Computed values

wulfenite (PbMoO4) in No. 88 by DFT (PBEsol) => E_form -1.89 eV/atom [experimental value: formation enthalpy -1051.9 kJ/mol, or -1.817 eV/atom (wulfenite, 298.15 K)]
Ta2NbCN2 in Amm2 by BLYP (remark: doubtful: it includes the strain energy of another functional's geometry) => E_form -0.98 eV/atom
rhombohedral Bi2Se3 in R-3m, sheet, 1 layer by r2SCAN+rVV10 (remark: doubtful: it includes the strain energy of another functional's geometry) => E_form -0.38 eV/atom
Mn3Pt in No. 194 by MACE-MPA-0 (machine-learned potential) => E_form -0.19 eV/atom
Ti3W3Al2C4 in P-3m1 by DFT (PBE) => E_form -0.38 eV/atom
Sb4S3Te3 in No. 12 by r2SCAN+D3(BJ) (remark: doubtful: it includes the strain energy of another functional's geometry) => E_form -0.19 eV/atom
HfSTe in No. 156 by rSCAN (remark: doubtful: it includes the strain energy of another functional's geometry) => E_form -1.38 eV/atom
Sb2NbVO10 in Pm by SCAN (remark: doubtful: it includes the strain energy of another functional's geometry) => E_form -1.86 eV/atom
PtPdSi2 in Pmn21 by DFT (PBE) (remark: doubtful: it includes the strain energy of another functional's geometry) => E_form -0.58 eV/atom
antifluorite Li2S in No. 225 by DFT (r2SCAN) => E_form -1.53 eV/atom [experimental value: formation enthalpy -106.7 kcal/mol, or -1.542 eV/atom (298 K)]
ZnCd3Te2Se2 in No. 42 by DFT (r2SCAN) => E_form -0.65 eV/atom
YCl in R-3m by DFT (LDA) => E_form -1.67 eV/atom
tetragonal SiS2 in No. 122 by PW91 => E_form -0.64 eV/atom [experimental value: SiS2 (Ibam): formation enthalpy -250 kJ/mol (298 K, thermochemical tables)]
ZrWMo2Se2Te6 in No. 6 by PET-OMat-S (machine-learned potential) (remark: doubtful: it includes the strain energy of another functional's geometry) => E_form -0.41 eV/atom
Al2AsSb in No. 156 by MS2 (remark: doubtful: it includes the strain energy of another functional's geometry) => E_form -0.36 eV/atom
Hf2ZrTiO8 in No. 35 by SevenNet-0 (machine-learned potential) => E_form -3.37 eV/atom
La2SO6 in No. 15 by PBE+D3 (remark: doubtful: it includes the strain energy of another functional's geometry) => E_form -2.80 eV/atom
Mn3VAl2B4 in No. 8 by DFT (r2SCAN) => E_form -0.43 eV/atom
ZrSiSe in No. 129 by WC (remark: doubtful: it includes the strain energy of another functional's geometry) => E_form -1.18 eV/atom
KRbTa2O6 in C2/m by DFT (r2SCAN) (remark: doubtful: it includes the strain energy of another functional's geometry) => E_form -2.89 eV/atom
GaAl2AsSb2 in Imm2 by PET-MAD-S 1.6 (machine-learned potential) => E_form -0.32 eV/atom
GeSi2N4 in No. 6 by DFT (PBE) (remark: doubtful: it includes the strain energy of another functional's geometry) => E_form -0.76 eV/atom
wurtzite MgSe by DFT (PBEsol) => E_form -1.22 eV/atom [experimental value: MgSe (rocksalt, Fm-3m): formation enthalpy -272.3 kJ/mol (298 K)]
KO4Br in No. 88 by SevenNet-l3i5 (machine-learned potential) => E_form -0.39 eV/atom [experimental value: KO4Br (Pnma): formation enthalpy -68.8 kcal/mol (298 K)]
Be2PI in No. 160 by PET-MAD-S 1.6+D3(BJ) (machine-learned potential) => E_form -0.35 eV/atom
Ba4F4BrClI2 in I4mm by SevenNet-l3i5 (machine-learned potential) => E_form -3.10 eV/atom
PdTe2 in Pa-3 by DFT (PBEsol) (remark: doubtful: it includes the strain energy of another functional's geometry) => E_form -0.32 eV/atom [experimental value: PdTe2 (P-3m1): formation enthalpy -75.75 kJ/mol (298.15 K, solution calorimetry)]
Hf3SnS6Se2, isolated sheet by DFT (PBEsol) => E_form -1.20 eV/atom
Pt3PdSi4 in No. 26 by DFT (LDA) (remark: doubtful: it includes the strain energy of another functional's geometry) => E_form -0.69 eV/atom
YPt5 in P6/mmm by DFT (PBEsol) => E_form -0.65 eV/atom
HfZrS4 in No. 12 by r2SCAN+rVV10 (remark: doubtful: it includes the strain energy of another functional's geometry) => E_form -1.87 eV/atom
MgSiO3 in C2/m by PBE+D3(BJ) (remark: doubtful: it includes the strain energy of another functional's geometry) => E_form -2.87 eV/atom [experimental value: MgSiO3 (enstatite, Pbca): formation enthalpy -1547.8 kJ/mol, or -3.2084 eV/atom (298 K)]